Simulation summary

- WCr$_{3}$ in Fm$\bar{3}$m: LDA density of states within about 0.4 eV of the Fermi level 0.731 states/eV per atom
- Cu$_{5}$Ca in P6/mmm: PET-OMAD-S (machine-learned potential) bulk modulus 98 GPa
- ScAlN2 in P-4m2, -2.4% biaxial strain in the (001) plane, other dimensions held: PBE (remark: without LO-TO splitting) top optical phonon 686 cm⁻¹
- Nb$_{3}$W in P4/mmm: r²SCAN elastic constant C13 152.3 GPa, elastic constant C33 295.4 GPa, elastic constant C44 22.96 GPa, Drude plasma energy (mean over directions) 8.237 eV, Drude plasma energy (in the basal plane) 8.329 eV, Drude plasma energy (along c) 8.050 eV
- TiWAlC in P-6m2: PET-OMAD-S (machine-learned potential) energy of formation -0.49 eV per atom
- CdMgSe$_{2}$ in P3m1, in the MgZnSe$_{2}$ lattice: GLLB-SC mean electron mass 0.18 electron masses
- delafossite GaCuO$_{2}$ in R$\bar{3}$m: PET-OMAD-S (machine-learned potential) bulk modulus 162 GPa [measured: bulk modulus = 202 GPa (delafossite, powder)]
- SbCuS2 in P3m1: PBE theoretical smallest direct gap 0.379 eV [measured: SbCuS2 (Pnma): smallest direct gap = 1.45 eV (powder, diffuse reflectance)]
- TiHfC$_{2}$ in P4/nmm: MACE-MPA-0 (machine-learned potential) lowest optical phonon at the zone centre (negative if imaginary) 125.8 cm⁻¹
- TaHfC$_{2}$ in P4/mmm: PBEsol density 13.84 g/cm³, mean distance to the nearest neighbour 2.250 Å, lattice constant a 3.198 Å, lattice constant c 4.500 Å, mean distance from the Hf site to its 6 nearest neighbours 2.257 Å [measured: Ta0.5Hf0.5C (alloy, rock salt, Fm-3m): density = 13.6 g/cm³ (X-ray diffraction)]
- ZrHfCN in P4/mmm: SevenNet-0 (machine-learned potential) shear modulus (Hill average) 128.0 GPa, Young's modulus (Hill average) 328.2 GPa, elastic constant C11 409.9 GPa, elastic constant C12 206.6 GPa, elastic constant C13 131.4 GPa, elastic constant C33 506.1 GPa
- Al$_{2}$GaP$_{2}$As in P3m1, (0001)-plane biaxial strain: +2%: GFN1-xTB (tight binding) volume 22.5 Å³ per atom